{"formula": "orthorhombic Ga₃PAsSb", "sg": "Imm2", "xc": "PBEsol", "V/N [Å³ per atom]": 23.6}
{"formula": "trigonal ordered Si₀.₂₅Ge₀.₇₅", "sg": "P3m1", "xc": "rSCAN", "V/N [Å³ per atom]": 22.2}
{"formula": "hexagonal CuNi", "sg": "P6̄m2", "xc": "PW91", "V/N [Å³ per atom]": 11.4}
{"formula": "cubic Y2O3", "sg": "Ia-3", "case": "at 12 GPa", "xc": "PBEsol", "V/N [Å³ per atom]": 13.7, "experiment": "Y2O3 (Ia-3) at ambient pressure: volume = 14.87 Å³/atom (diffraction)"}
{"formula": "orthorhombic Ni₅Pt₃IrFe₃", "sg": "Pmmm", "xc": "PBEsol", "V/N [Å³ per atom]": 12.3}
{"formula": "monoclinic Ti₃NbO₈", "sg": "P2/m", "case": "(010) biaxial strain, ε = +0.5%", "xc": "GFN1-xTB (tight binding)", "V/N [Å³ per atom]": 9.5}
{"formula": "rhombohedral ZrSiGe₂", "sg": "R3m", "xc": "PBE", "V/N [Å³ per atom]": 25.5}
{"formula": "monoclinic ordered Cd₀.₆Hg₀.₂Zn₀.₂Te", "sg": "Cm", "xc": "Stillinger-Weber (force field)", "V/N [Å³ per atom]": 32.7}
{"formula": "WMoSe2Te2", "sg": "P3m1", "case": "+0.75% biaxial strain in the (0001) plane", "xc": "r2SCAN+rVV10", "V/N [Å³ per atom]": 23.3}
{"formula": "alpha-quartz SiO₂", "xc": "AM05", "V/N [Å³ per atom]": 13.4, "experiment": "volume = 12.58 Å³/atom (298 K, diffraction)"}
{"formula": "MgZn2Se3", "sg": "P3m1", "case": "at 2 GPa", "xc": "vdW-DF-cx", "V/N [Å³ per atom]": 23.8}
{"formula": "monoclinic ordered In₀.₁₂₅Al₀.₈₇₅N", "sg": "Cm", "xc": "MACE-MPA-0 (machine-learned potential)", "V/N [Å³ per atom]": 11.3}